According to r2SCAN, LiSe (space group Immm) has an atomic volume of 19.2 Å³ per atom.
According to r2SCAN, O1 S1 Sc1 (space group Cm, no. 8) (remark: doubtful: the cell and its end members may not have kept one structure) has an energy relative to the composition-weighted average of ScO2 and ScS2 in their C2/m forms of 98.69 meV/atom.
According to PBEsol, Ag1 Ca1 Ga1 Pd1 (space group R3m, no. 160) has an electrical resistivity at 300 K of 16.2 micro-ohm cm.
At the PBEsol level, Al2 As1 Ga2 P2 Sb1 (space group Pmm2, no. 25) shows an atomic volume of 22.8 Å³ per atom.
According to HSE12s, Hf1 Te1 (space group P-6m2, no. 187) (P = 8 GPa) has a near-Fermi-level density of states (DOS, window half-width ≈ 0.2 eV) of 0.083 states/eV per atom.
At the HSE06 level, Al4 Ni2 Sc1 Y1 (space group Amm2, no. 38) shows a computed E_gap of 0.00 eV.
At the r2SCAN level, cubic GaN shows a lattice constant a of 4.498 angstrom, a crystal density of 6.112 g/cm³, an average distance from each atom to its closest neighbor of 1.948 angstrom and an average distance between Ga and its 4 nearest neighbours of 1.948 angstrom. Experiment gives it a = 4.52 Å (3C, 298 K) and a density of 6.095 g/cm³ (zincblende).
According to MN15, beta-BeO (uniaxial strain ∥ [110]: +1%) has an atomic volume of 7.2 Å³ per atom. Experimentally, unstrained BeO (P42/mnm) has a volume of 6.97 Å³/atom (diffraction).
At the PET-OMat-S (machine-learned potential) level, Be2 Ca1 P2 (space group P-3m1, no. 164) shows an atomic volume of 16.1 Å³ per atom.
At the PBEsol level, Ga3B4Sb7 (space group R3m) (remark: without LO-TO splitting) shows a highest-frequency Γ mode without LO–TO splitting of 567 cm⁻¹.
According to HSE06, Al2 Ba1 O4 (space group Ama2, no. 40) (under biaxial strain of +2% in the (001) plane, other dimensions fixed) has a computed lowest direct bandgap of 5.461 eV. Experimentally, unstrained Al2 Ba1 O4 (P63) has a band gap of 5.8 eV (approximate).
According to r2SCAN, CuAgZnSiSTe3 (space group P1) (+1.6% biaxial strain in the (001) plane, other dimensions held) has a strain energy of 4.736 meV/atom and an average in-plane normal stress (+ tensile, − compressive) of 1.775 GPa.